Simulation summary

Compound  Space group  experiment  Theory  Atomic volume [A^3/atom]
orthorhombic Mg2ZnO3  Immm  -  r²SCAN+rVV10  9
triclinic Ga2Al4As6H  P1  -  r²SCAN+rVV10  22
tetragonal CaDyRu2Si2  P4/nmm  -  r2SCAN  19
quartz (silica)  P3_221  volume = 12.58 Å³/atom (diffraction)  r2SCAN  13
triclinic MgRu3Os3Al2Si7  P-1  -  r²SCAN+rVV10  14
tetragonal Li5NiCu2Sn3  I-4m2  -  r2SCAN  16
orthorhombic FeTi6N4  Cmcm  -  r2SCAN  11
monoclinic Sr6Gd12Al12O41  Cm  -  r2SCAN  11
rhombohedral ordered Hg0.5Cd0.5Te  R3m  -  r²SCAN+rVV10  35
trigonal CuW2N3  P-3m1  -  r2SCAN  11
tetragonal ordered CuTe0.75S0.25  I-42m  -  r²SCAN+rVV10  22
Rb2Na3InO4  Pnnm  -  r²SCAN+rVV10  17
hexagonal Cu2SiO3  P6_3/mmc  -  HSE06  22
rhombohedral Li2MgNi2  R-3m  -  PBEsol  13
tetragonal Zr2SnIrTe2  P-4m2  -  r2SCAN  23
monoclinic Er4Mg7Ge6  C2/m  -  r2SCAN  21
Cu2ReCl6  C2/c  -  r2SCAN  22
tetragonal MnV4O8(AsO4)3  P-4  -  r²SCAN+rVV10  11
tetragonal Ti5RuSb2  I4/mcm  -  r2SCAN  18
monoclinic Hf5O9F2  P2_1  -  r2SCAN  12
orthorhombic iridium monoboride  Cmcm  -  PBEsol  11
Al2Si2B2O5N2(PO4)(OH)  P1  -  r2SCAN  11
cubic TcIn26P26Se  F-43m  -  r²SCAN+rVV10  25
monoclinic germanium arsenide  C2/m  -  r²SCANh  26